- Mg3ZnGe2Si2N8 (P1, triclinic): PBE volume 11.5 Å³/atom
- KCd4P3 (R-3m), +3% biaxial strain in the (0001) plane: PBEsol volume 24.5 Å³/atom; vs experimental value: unstrained KCd4P3 (R-3m): volume 24.20 Å³/atom (200 K, diffraction)
- PdNi (P-3m1): LDA calculated band gap 0.00 eV
- HfTiGe2 (Pmmn): SCAN (remark: doubtful: it includes the strain energy of another functional's geometry) energy of formation -0.53 eV/atom
- Ni2NBr (P-4m2, tetragonal): PET-OMAD-S (machine-learned potential) (remark: without LO-TO splitting) top optical phonon 606 cm-1
- delafossite PdCoO2, biaxial ε∥ = +2%, (0001) plane: LDA strain normal to the (0001) plane -1.120 %
- sulfur (S) (P3221, trigonal): SCAN hole mass (harmonic mean over directions) 0.799 m_e
- EuCrSi3 (P63mc, hexagonal): PBE+U net moment 0.00 μB/atom
- Fe3SnSi (R3m), -1% biaxial strain in the (0001) plane: PBE density of states within about 0.2 eV of the Fermi level 0.691 states/eV per atom, spin polarisation near the Fermi level -16.00 %, largest spin moment on one atom 1.922 μB, energy relative to the unstrained cell 3.212 meV/atom, mean in-plane stress, positive in tension -3.250 GPa
- CuAu-ordered Ga2PAs (P-4m2, tetragonal), biaxial ε∥ = -0.8%, (001) plane: PBE hole mass (harmonic mean over directions) 0.128 m_e, energy relative to the unstrained cell 1.084 meV/atom, mean in-plane stress, positive in tension -0.991 GPa
- MgCdZn4O6 (P2/m), +1.6% biaxial strain in the (001) plane, other dimensions held: MACE-MPA-0 (machine-learned potential) energy relative to the unstrained cell 6.016 meV/atom, mean in-plane stress, positive in tension 5.372 GPa
- cadmium chloride (CdCl2), free-standing 2D crystal, biaxially strained in plane by -1%: PW91 electron affinity 4.16 eV